Simulation summary

Ru4Ti3Zr in Pmmm, No. 47 by PET-MAD-S 1.6 (machine-learned potential) → Voigt–Reuss–Hill shear modulus 88.70 GPa, Young's modulus E in the Hill approximation 222.5 GPa, Voigt-Reuss-Hill Poisson ratio ν_VRH 0.254, longitudinal wave speed cL in a polycrystal 5.569 km s⁻¹, polycrystalline shear wave velocity 3.197 km s⁻¹, ΘD (elastic) 426.0 K
K2O2Pd in Cmc2_1, No. 36 by r²SCAN0 → atomic volume 16.2 Å3/atom
As2BaMg in P-6m2, No. 187 by DFT-PBEsol (remark: without LO-TO splitting) → highest Γ-point phonon frequency 239 cm^-1
BaP in P-62m by DFT-PBEsol → lowest optical phonon frequency at Γ (imaginary shown as negative) 68.69 cm^-1, mean κ_lat (T = 300 K) 1.950 W m-1 K-1, lattice thermal conductivity κ⊥ (normal to c) at 300 K 1.980 W m-1 K-1, c-axis component of the lattice thermal conductivity tensor at 300 K 1.891 W m-1 K-1, lattice thermal conductivity (κxx + κyy + κzz)/3 at 300 K with one isotope per element 1.954 W m-1 K-1
fluorite CaF2, optimized from an Immm cell by HSE06+BSE → electron–hole binding energy of the lowest direct excitonic state 1.393 eV, EX (lowest bright state) 8.194 eV, refractive index at λ = 589 nm from the Bethe–Salpeter equation 1.579 [observed: exciton binding energy 1 eV (single crystal, from exciton peak to conduction band bottom, spectra accuracy about 0.6 eV, X-ray emission/quantum yield spectra), refractive index 1.434 (fluorspar, at 589 nm)]
Al2AsIn2N3 in Pm, No. 6, biaxial ε∥ = -1%, (001) plane by DFT-HSE06 → mean density of states in a window of roughly ±0.2 eV centred on EF 0.086 states/eV per atom, strain energy 2.042 meV per atom, mean in-plane stress σ∥ (positive = tensile) -2.206 GPa
B1 GaN by r²SCAN+rVV10 → atomic volume 9.3 Å3/atom [observed: GaN (P63mc): volume 11.52 Å³/atom (diffraction)]
CsNaS in R-3m by DFT-HSE06 → calculated band gap 2.80 eV
MgZn5 in P-6m2, No. 187 by mBEEF → mean density of states in a window of roughly ±0.2 eV centred on EF 0.249 states/eV per atom
layered hexagonal MgMoN2 by DFT-r2SCAN → atomic volume 9.6 Å3/atom [observed: volume 9.68 Å³/atom (298 K, diffraction)]
As2Ga5P3 in Imm2, No. 44 by DFT-PBEsol → calculated smallest direct gap 1.138 eV [observed: GaP0.6As0.4 (alloy, F-43m): smallest direct gap 2.16 eV (polycrystal, 1e+17 carriers per cm³, 300 K, electroreflectance)]
AlF6Y in Fm-3m, No. 225, biaxial ε∥ = -3%, (001) plane by DFT-r2SCAN → density 3.211 g/cc, mean nearest-neighbour (NN) spacing 1.813 Å, shortest bond length from Al to its first coordination sphere 1.753 Å, largest Al–ligand distance in the first coordination shell 1.819 Å, strain perpendicular to the (001) plane 0.590 %